DFT results

When lithium niobate-type magnesium titanium trioxide is calculated with rigid-ion Morse (force field), the atomic volume is 10.3 A^3/atom. Measurements on MgTiO3 (R-3) find a volume of 10.25 Å³/atom (diffraction).

When AlGaNP(11-20) (P3m1, trigonal) (6.9 Å film) is calculated with PET-OMAD-S+D3(BJ) (machine-learned potential), the surface energy is 0.83 J/m².

We ran DFT-LDA on CdMgTe2(11-20) (P3m1, trigonal) (9.3 Å film) and found that its CBM depth below vacuum is 3.78 eV.

When O4SiSn(010) (Cmmm, orthorhombic) (6.5 Å film) is calculated with DFT (PBE), the CBM depth below vacuum is 5.93 eV.

When the (110) surface of LiBO2 (I-42d) (6.0 Å film) is calculated with rSCAN (remark: doubtful: it includes the strain energy of another functional's geometry), the surface energy is 0.90 J/m².

When Mg2CuAg3 (R-3m) is calculated with EAM (force field), the K_0 is 80 GPa.

When a neutral vacancy on the indium sublattice (site 5 of 5) in AsIn5P4 (Cm, monoclinic) (30-atom cell) is calculated with PBE+D3 (remark: doubtful: the moment doesn't fit the electron count, so bands are partly filled on this k-mesh), the total magnetic moment per cell is 0.558 Bohr magnetons and the maximum local spin moment is 0.169 Bohr magnetons.

We ran DFT (PBE) on a (110) film of AlCuGa (about 8 Å thick, with In for the outermost Al) and found that its density of states within about 0.2 eV of the Fermi energy is 0.433 states/eV per atom.